DFT results

Crystal, Space group, System, Theory, Remark, Result, experiment
Ti2N2O, Cmc21, "(010) surface, 9.0 Å film", DFT-PBEsol, -, theoretical band gap Eg 2.1 eV, -
RuO2, P42/mnm, "neutral Ru vacancy, 24-atom cell", DFT-PBEsol, -, average outward breathing displacement of the defect's nearest neighbours 0.187 Å; greatest distance moved by any host atom 0.227 Å, -
orthorhombic ordered NiGe0.5Si0.5, Pmn21, -, DFT-PBE, -, lowest Γ-point phonon frequency excluding acoustic modes (imaginary reported as negative) 119.1 cm^-1, -
Ti2Pt2SiGe, P-4m2, "Ir substituting for Pt, 1 in 8", r2SCAN+rVV10, doubtful: it includes the strain energy of another functional's geometry, energy of substitution 0.7 eV, -
ringwoodite (magnesium orthosilicate), -, -, MACE-MPA-0 (machine-learned potential), -, heat of formation -2.9 eV per atom, "formation enthalpy -2127 kJ/mol (ringwoodite, 298 K)"
orthorhombic Be3PBi, Pmm2, -, PBEsol+D3, -, "near-Fermi-level density of states (DOS, window half-width ≈ 0.4 eV) 0.143 states/eV per atom", -
monoclinic cobalt diphosphide(010) surface, P21/c, 11.1 Å film, DFT-PBE, -, ionisation energy 5.1 eV, -
rutile MgF2, P42/mnm, -, HSE06@PBE, -, theoretical band gap Eg 9.3 eV, "optical gap 11.8 eV (single crystal, approximate one-photon absorption edge)"
hP12-WB2, P63/mmc, "neutral B vacancy (site 1 of 3), 48-atom cell", DFT-PBEsol, -, "near-Fermi-level density of states (DOS, window half-width ≈ 0.4 eV) 0.296 states/eV per atom", -
D023 zirconium trialuminide(100) surface, -, 8.0 Å film, DFT-PBE, -, γ_surf 1.7 J m-2, -
trigonal NiCoS2(10-10) surface, P-3m1, 11.6 Å film, MACE-MPA-0 (machine-learned potential), -, γ_surf 0.3 J m-2, -
cubic silver oxide, Pn-3m, -, DFT-PBEsol, -, cell volume per atom 17 A^3/atom, volume 17.50 Å³/atom (diffraction)